DFT results

According to SevenNet-0 (machine-learned potential), Pb<sub>2</sub>Ti<sub>4</sub>O<sub>9</sub>Cl<sub>2</sub> (C2/m, No. 12) has a bulk elastic modulus of 54 GPa.
At the rev-vdW-DF2 level, InGaTeS (Pm, No. 6) shows a bulk elastic modulus of 26 GPa.
According to MEAM (force field), Co<sub>6</sub>Pd (I4/mmm, No. 139) has a bulk elastic modulus of 212 GPa.
According to HSE06 hybrid DFT, Ga<sub>2</sub>BN<sub>2</sub>P (Imm2, No. 44) has a bulk elastic modulus of 183 GPa.
According to PET-OMAD-S (machine-learned potential), YScPd<sub>4</sub>Sn<sub>2</sub> (R-3m, No. 166) has a bulk elastic modulus of 116 GPa.
At the DFT (PBEsol) level, Cd<sub>3</sub>Hg<sub>2</sub>S<sub>4</sub>Te (Imm2, No. 44) shows a bulk elastic modulus of 56 GPa.
According to DFT (PBEsol), Sc<sub>2</sub>CuAl (P4/mmm, No. 123) has a bulk elastic modulus of 88 GPa.
At the PET-MAD-S 1.6 (machine-learned potential) level, Cd<sub>2</sub>Sn<sub>2</sub>BiSb<sub>3</sub> (C2, No. 5) shows a bulk elastic modulus of 40 GPa.
According to SevenNet-l3i5 (machine-learned potential), Mg2GeO4 (R-3) has a bulk elastic modulus of 98 GPa. As measured, Mg2GeO4 (Pnma) has a bulk modulus of 120 GPa (Brillouin spectroscopy).
At the DFT (PBEsol) level, SrCaRhGa (R3m, No. 160) shows a bulk elastic modulus of 29 GPa.
At the MEAM (force field) level, Pt<sub>4</sub>Cu (I4/m, No. 87) shows a bulk elastic modulus of 248 GPa.
At the DFT (PBEsol) level, MgPt2Zn2Ga2 (R-3m) shows a bulk elastic modulus of 126 GPa.
According to DFT (PBEsol), VIr8 (I4/mmm) has a bulk elastic modulus of 371 GPa.
According to PET-MAD-S 1.6 (machine-learned potential), Ti<sub>6</sub>RhCu (I4/mmm, No. 139) has a bulk elastic modulus of 119 GPa.
According to MACE-MPA-0 (machine-learned potential), BaSrCaPbSe<sub>4</sub> (P2/m, No. 10) has a bulk elastic modulus of 42 GPa.
According to r2SCAN meta-GGA, Ba4Se3Te (Pmmm) has a bulk elastic modulus of 36 GPa.